{"formula": "KFe2As2 (potassium iron arsenide)", "sg": "I4/mmm", "xc": "GGA-PBE", "net spin moment [μB per atom]": 0.33}
{"formula": "ordered Si0.625Ge0.375", "sg": "P-43m", "xc": "GGA-PBEsol", "polycrystalline shear modulus in the Voigt-Reuss-Hill approximation [GPa]": 58.48, "E_Hill [GPa]": 142.5, "elastic stiffness constant C11 [GPa]": 142.8, "elastic stiffness constant C12 [GPa]": 55.20, "elastic stiffness constant C44 [GPa]": 70.97, "Poisson's ratio (Hill)": 0.218}
{"formula": "ordered In1.5Al0.5O3", "sg": "R3", "case": "neutral Cu_{i} defect, 40-atom host supercell, chemical potentials taken from the elemental phases", "xc": "GGA-PBE", "energy of formation [eV]": 3.51}
{"formula": "cubic YSn3", "case": "(111)-oriented surface, t_film = 10.7 Å", "xc": "GGA-PBE", "remark": "doubtful: it includes the strain energy of another functional's geometry", "surface energy σ [J/m²]": 0.35}
{"formula": "TaVP2", "sg": "Imm2", "case": "(100) surface, 6.5 Å film", "xc": "PET-OMat-S (machine-learned potential)", "surface energy σ [J/m²]": 2.49}
{"formula": "ordered Mg0.5Zn0.5Sc2N2F2", "sg": "F-43m", "xc": "GGA-PBE", "electron effective mass m* [m0]": 0.40}
{"formula": "gamma-Si3N4", "xc": "HSE06 hybrid DFT", "calculated max. energy gap near E_F [eV]": 4.678, "calculated energy gap between occupied and unoccupied states [eV]": 4.678, "experiment": "band gap = 4.85 eV (powder, soft X-ray emission and absorption)"}
{"formula": "ZrV2CN2", "sg": "P3m1", "case": "(11-20)-oriented surface, t_film = 9.1 Å", "xc": "r2SCAN meta-GGA", "surface energy σ [J/m²]": 2.16}
{"formula": "scheelite-type PbWO4", "sg": "I4_1/a", "case": "(001)-oriented surface, t_film = 11.6 Å", "xc": "HSE06@PBE", "remark": "doubtful: the step to a band edge, which was taken from another method's bands, may not hold here", "calculated direct gap E_g,dir [eV]": 4.074, "experiment": "bulk PbWO4 (I41/a): band gap = 4.7 eV (thermoluminescence and photocurrent)"}
{"formula": "NaLi2Sb (sodium lithium antimonide)", "sg": "P6_3mc", "xc": "DFT-LDA", "cell volume per atom [Å³/atom]": 21.5}
{"formula": "CdBiS2Br", "sg": "C2/m", "case": "(100)-oriented surface, t_film = 6.6 Å", "xc": "GGA-PBE", "IP [eV]": 5.01}
{"formula": "Si5C3Ge2", "sg": "Cm", "xc": "GGA-PBE", "E_form [eV per atom]": 0.15}